{"compound": "KRbLaYTe₄", "space_group": "P2/m, No. 10", "system": "-1.6% biaxial strain parallel to (001)", "method": "r2SCAN+SOC", "strain energy Es [meV per atom]": 3.579, "mean biaxial stress (tension positive) [GPa]": -0.941}
{"compound": "AlIn₃NPAs₂", "space_group": "Amm2, No. 38", "method": "DFT (LDA)", "mean density of states in a window of roughly ±0.4 eV centred on EF [states/eV per atom]": 0.170}
{"compound": "CrB₄", "space_group": "Immm, No. 71", "system": "-1.6% biaxial strain parallel to (001)", "method": "DFT (r2SCAN)", "largest B–ligand distance in the first coordination shell [Å]": 1.821, "(001) out-of-plane strain [%]": 0.253}
{"compound": "Ga₅P₃Sb₂", "space_group": "R3m, No. 160", "system": "fixed In₅P₃Sb₂ cell", "method": "DFT (r2SCAN)", "average nearest-neighbor distance [Å]": 2.578, "average Ga-site bond length (4 nearest neighbors) [Å]": 2.673}
{"compound": "WMoO₆", "space_group": "R3m, No. 160", "system": "under uniaxial strain of +1% in the [0001] direction", "method": "DFT (PBEsol)", "remark": "without LO-TO splitting", "highest Γ-point phonon frequency [1/cm]": 1038}
{"compound": "LaW₂Ge₂C", "space_group": "P4/mmm, No. 123", "method": "HISS+SOC", "mean density of states in a window of roughly ±0.4 eV centred on EF [states/eV per atom]": 0.262}
{"compound": "Na₃In₂GaO₆", "space_group": "P-31m, No. 162", "system": "under uniaxial strain of +2% in the [0001] direction", "method": "DFT (r2SCAN)", "unit-cell edge length a [Å]": 5.401, "c [Å]": 5.770, "crystallographic density Dx [g/cm³]": 5.289, "average nearest-neighbor distance [Å]": 2.186, "minimum first-shell coordination distance d_min of In [Å]": 2.192, "largest In–ligand distance in the first coordination shell [Å]": 2.192}
{"compound": "Zr₆MnIn₂", "space_group": "P-62m, No. 189", "method": "OFR2", "mean density of states in a window of roughly ±0.2 eV centred on EF [states/eV per atom]": 1.051}
{"compound": "CsRbSe₂", "space_group": "Pmc2₁, No. 26", "method": "DFT (r2SCAN)", "remark": "without LO-TO splitting", "highest Γ-point phonon frequency [1/cm]": 253}
{"compound": "Ca₃BrCl₅", "space_group": "Amm2, No. 38", "method": "optB88-vdW", "formation energy from the elements [eV atom⁻¹]": -2.6}
{"compound": "BaYPt₂", "space_group": "Amm2, No. 38", "method": "DFT (PBEsol)", "ν (Hill average)": 0.297, "longitudinal sound velocity vl (polycrystalline) [km/s]": 2.720, "aggregate shear-wave velocity VS [km/s]": 1.461, "Debye temperature ΘD from the average sound velocity [K]": 166.0}
{"compound": "KOsF₆", "space_group": "R-3m, No. 166", "method": "PBEsol+SOC", "total magnetic moment per atom [μB/atom]": 0.4}
{"compound": "Nb₃Zn₂", "space_group": "I4/mmm, No. 139", "method": "optB88-vdW", "mean density of states in a window of roughly ±0.2 eV centred on EF [states/eV per atom]": 0.874}
{"compound": "ScSeF", "space_group": "Pnma, No. 62", "system": "fixed YSeF cell", "method": "DFT (PBEsol)", "average nearest-neighbor distance [Å]": 2.401, "average Sc-site bond length (3 nearest neighbors) [Å]": 2.228}
{"compound": "WSnS₂Te₂", "space_group": "C2, No. 5", "method": "hybrid DFT (HSE06)", "cell volume per atom [Å³ per atom]": 41}
{"compound": "CaCu4Cd", "space_group": "F-43m", "system": "on the lattice of CaCu4In", "method": "MACE-MPA-0 (machine-learned potential)", "remark": "without LO-TO splitting", "highest Γ-point phonon frequency [1/cm]": 218}
{"compound": "GaAl₃P₂Sb₂", "space_group": "P-4m2, No. 115", "method": "PET-MAD-S 1.6 (machine-learned potential)", "cell volume per atom [Å³ per atom]": 25}
{"compound": "In5GaP4Bi2", "space_group": "P3m1", "method": "hybrid DFT (HSE06)", "remark": "doubtful: it includes the strain energy of another functional's geometry", "formation energy from the elements [eV atom⁻¹]": -0.1}
{"compound": "wurtzite CdS", "system": "under uniaxial strain of -1% in the [0001] direction", "method": "Stillinger-Weber (force field)", "cell volume per atom [Å³ per atom]": 25, "observed": "unstrained CdS (P63mc): volume = 25.12 Å³/atom (diffraction)"}
{"compound": "Cd3SbClI2", "space_group": "Pm", "method": "hybrid DFT (HSE06)", "formation energy from the elements [eV atom⁻¹]": -0.7}
{"compound": "In₃Ga₄P₆As", "space_group": "R3m, No. 160", "system": "+1.5% biaxial strain parallel to (0001)", "method": "DFT (r2SCAN)", "remark": "without LO-TO splitting", "highest Γ-point phonon frequency [1/cm]": 375}
{"compound": "PtNiAl₂", "space_group": "Cm, No. 8", "method": "MACE-MPA-0 (machine-learned potential)", "lowest q = 0 optical phonon frequency ν_opt (minus sign if imaginary) [1/cm]": 119.7}
{"compound": "Hf₅Al₂", "space_group": "C2/m, No. 12", "system": "at a pressure of 6 GPa", "method": "DFT (r2SCAN)", "mean density of states in a window of roughly ±0.2 eV centred on EF [states/eV per atom]": 0.840}
{"compound": "Sr₄SnTe₅", "space_group": "R-3m, No. 166", "method": "DFT (r2SCAN)", "formation energy from the elements [eV atom⁻¹]": -1.7}
{"compound": "B20 PtAl", "space_group": "P213", "system": "+3.6% uniaxial strain along [111], other dimensions held", "method": "DFT (LDA)", "mean density of states in a window of roughly ±0.2 eV centred on EF [states/eV per atom]": 0.224}
{"compound": "TiSeHI", "space_group": "R3m, No. 160", "method": "PET-OMat-S+D3(BJ) (machine-learned potential)", "stiffness matrix element C44 [GPa]": 15.76, "ν (Hill average)": 0.254}
{"compound": "CdPbF₆", "space_group": "R-3, No. 148", "system": "+1.5% biaxial strain parallel to (0001)", "method": "DFT (PBEsol)", "strain energy Es [meV per atom]": 0.221, "mean biaxial stress (tension positive) [GPa]": 0.144}
{"compound": "TiRhZn", "space_group": "P4mm, No. 99", "method": "PET-OMat-S (machine-learned potential)", "Voigt–Reuss–Hill shear modulus [GPa]": 52.71, "Hill-averaged Young's modulus [GPa]": 139.5, "stiffness matrix element C11 [GPa]": 193.1, "stiffness matrix element C12 [GPa]": 107.7, "stiffness matrix element C13 [GPa]": 108.7, "stiffness matrix element C33 [GPa]": 156.7}
{"compound": "BSi₂As", "space_group": "I-42d, No. 122", "system": "+1.5% biaxial strain parallel to (001)", "method": "B3PW91", "cell volume per atom [Å³ per atom]": 17}
{"compound": "BaY", "space_group": "P6₃/mmc, No. 194", "method": "DFT (r2SCAN)", "c-axis resistivity scaling figure of merit (ρ0λ) [10⁻¹⁶ Ω m²]": 20.70}
{"compound": "CsCl-type LiPd", "system": "+3% biaxial strain parallel to (111)", "method": "DFT (PBEsol)", "lowest q = 0 optical phonon frequency ν_opt (minus sign if imaginary) [1/cm]": 351.5}
{"compound": "Sc₃AlGeO₈", "space_group": "Cm, No. 8", "method": "hybrid DFT (HSE06)", "calculated band gap Eg [eV]": 5.2}